Simulation summary

Crystal, Space group, System, Method, Remark, Result, measured
orthorhombic calcium zirconate, -, "+1.6% uniaxial strain along [010], other dimensions held", CAM-B3LYP, -, calculated energy band gap 8.86 eV, -
KTaI₆, "C2/m, no. 12", -, r2SCAN+D3(BJ), -, enthalpy of formation -1.06 eV/atom, -
CrRu₂MgZn, "Pmmn, no. 59", -, DFT-PBEsol, -, lowest optical phonon frequency at Γ (imaginary shown as negative) -75.52 cm⁻¹, -
Ca2Ni3Ga, R-3m, -, r2SCAN+rVV10, -, mean atomic volume 15.9 Å^3/atom, -
Hg₄Zn₂S₃Te₃, "P3m1, no. 156", -, DFT-r2SCAN, -, lattice parameter a 4.315 Å; c-axis length 21.11 Å; density ρ 6.889 g/cm³; mean NN distance 2.521 Å; minimum distance from S to its nearest neighbors 2.311 Å; largest S–ligand distance in the first coordination shell 2.631 Å, -
CdSn₃S₃Te, "R3m, no. 160", -, DFT-HSE06, -, calculated energy band gap 1.23 eV, -
Nb₃CrAl₂B₂, "P3m1, no. 156", on the lattice of Nb3CrAl2C2, DFT-PBEsol, -, "elastic modulus C33 306.0 GPa; elastic modulus C44 155.3 GPa; isotropic Poisson ratio (VRH) 0.249; longitudinal wave speed cL in a polycrystal 7.591 km s⁻¹; speed of sound (shear waves, polycrystal) 4.387 km s⁻¹; elastic-constant Debye temperature TD 609.3 K", -
LuSnO, P4/nmm, -, MACE-MPA-0 (machine-learned potential), -, mean atomic volume 19.2 Å^3/atom, -
C₄H₈N₂O₄, "C2/m, no. 12", -, r2SCAN+D3(BJ), without LO-TO splitting, highest-frequency Γ mode without LO–TO splitting 3257 cm⁻¹, -
Mg6Pd8BiAs, P2/m, -, PET-OMAD-S (machine-learned potential), -, mean atomic volume 16.1 Å^3/atom, -
Mg₃Y₄Ag, "P4/mmm, no. 123", -1.5% biaxial strain in the (110) plane, PET-OMat-S (machine-learned potential), -, mean atomic volume 25.9 Å^3/atom, -
AlBiSe, "Pnma, no. 62", on the lattice of AlBiTe, evGW0@PBEsol, -, calculated energy band gap 1.71 eV, -
Ti₆Ga₂O, "Fm3̄m, no. 225", -, MS-B86bl, -, enthalpy of formation -0.87 eV/atom, -
Cs2SrSe2O8, R-3m, -, MS0, -, enthalpy of formation -1.70 eV/atom, -
beta-acetonitrile (C₂H₃N), "Cmc2₁, no. 36", -, HSE12, -, calculated energy band gap 8.69 eV, -
CaTe, Pm-3m, -, DFT-HSE06, -, mean atomic volume 30.0 Å^3/atom, CaTe (Fm-3m): volume = 31.93 Å³/atom (diffraction)
Ca₂MgPt₄Ge₃, "P4̄m2, no. 115", "-3% biaxial strain in the (110) plane, other dimensions held", PET-OMat-S (machine-learned potential), -, E(ε) − E(0) 27.07 meV/atom; average in-plane stress (tensile positive) -8.129 GPa, -
Pb₂SnZr₃O₉, "P4/mmm, no. 123", -, DFT-r2SCAN, -, mean atomic volume 14.4 Å^3/atom, -
AlB2-type MnB2, P6/mmm, +3.38% shear strain between [1-100] and [0001], DFT-HSE06, -, net spin moment 0.00 μB per atom, "unstrained MnB2 (AlB2 type, P6/mmm): saturation moment per atom = 0.0833 μB (bulk magnetic measurements)"
Hg₃STe₂, "P3m1, no. 156", -, DFT-r2SCAN, -, lowest optical phonon frequency at Γ (imaginary shown as negative) 12.97 cm⁻¹, -
SrRh₄P₃, "P4/mmm, no. 123", +2.4% shear strain between [110] and [001], PBEsol+DMFT, -, maximum long-time d-shell magnetic moment in the paramagnetic phase 0.000 Bohr magnetons; largest equal-time local magnetic moment of any d shell 1.198 Bohr magnetons; mass enhancement m*/m 1.059, -
MgPbHg₂Te₄, "I4̄2m, no. 121", -, DFT-HSE06, -, calculated smallest direct gap 1.587 eV; hole effective mass mh* harmonically averaged over directions 0.546 m0, -
La₁₈Ir₃CoNi₂, "P1̄, no. 2", -, DFT-HSE06, -, density of states within about 0.4 eV of the Fermi energy 0.959 states/eV per atom, -
NiAg₂Al₃, "P3m1, no. 156", -, MACE-MPA-0 (machine-learned potential), -, "elastic modulus C44 25.56 GPa; isotropic Poisson ratio (VRH) 0.352; longitudinal wave speed cL in a polycrystal 4.518 km s⁻¹; speed of sound (shear waves, polycrystal) 2.158 km s⁻¹; elastic-constant Debye temperature TD 289.4 K", -
Ta₂CoAl₃, "R3̄m, no. 166", -, EAM (force field), doubtful: it relaxed to a cell whose proportions differ from the given one's by over 8%, bulk modulus K 126 GPa, -
tetracyanoethylene (C₆N₄), "P2₁/c, no. 14", at 8 GPa, rev-vdW-DF2, -, calculated smallest direct gap 1.345 eV, -
hafnium indium carbide MAX phase, -, -, OFR2, -, enthalpy of formation -0.84 eV/atom, -
potassium niobate (KNbO₃), "Amm2, no. 38", +3% shear strain between [001] and [100], mBJ, "doubtful: the cells may differ in a second way, such as a distortion that only some of them made, so their differences needn't come from the stated change", me* 0.70 m0, -
MnRuSi₂, "P2₁, no. 4", -, PET-OMat-S (machine-learned potential), -, lowest optical phonon frequency at Γ (imaginary shown as negative) 155.5 cm⁻¹, -
NaAg₂AlF₆, "Fm3̄m, no. 225", -, DFT-HSE06, -, calculated energy band gap 4.38 eV, -
Nb7Mo, I4/mmm, -, DFT (LDA), -, mean atomic volume 16.9 Å^3/atom, -
Cs₂IrF₅, "P4/mmm, no. 123", -, PET-OMat-S (machine-learned potential), -, bulk modulus K 22 GPa, -